Simulation summary

## SnO [Pmn2$_1$, #31], free-standing 2D crystal, 3-layer
HSE06@PBE results
calculated band gap: 2.5 eV
expt.: SnO (P4/nmm): optical gap 4.2 eV (nanostructure, 1 layer, electron energy-loss onset)

## Al$_2$Cu, (101) thin film, around 10 angstroms thick, outermost copper swapped out for ruthenium
PW91 results
calculated band gap: 0.0 eV

## AlB$_2$N$_3$, free-standing 2D crystal
r2SCAN results
calculated band gap: 4.4 eV

## InGaS2 [Pmn21], (100) surface, 9.4 Å film
HSE06@PBE results
calculated band gap: 2.0 eV

## (11$\bar{2}$0)-oriented MgZnO$_2$ surface [P$\bar{6}$m2, #187], 5.3-Å-thick slab
HSE06@PBE results
calculated band gap: 2.9 eV
expt.: Mg0.5Zn0.5O (alloy): band gap 4.5 eV (film)

## Ga$_3$P$_2$As [Imm2, #44]
PBEsol results
calculated band gap: 1.3 eV

## Cs$_2$InAlBrCl$_5$ [I4mm, #107]
PBEsol results
calculated band gap: 2.4 eV

## (11$\bar{2}$0)-oriented TlBiSeTe surface [R3m, #160], 6.5-Å-thick slab
HSEsol results
remark: doubtful: the step to a band edge, which was taken from another method's bands, may not hold here
calculated band gap: 0.4 eV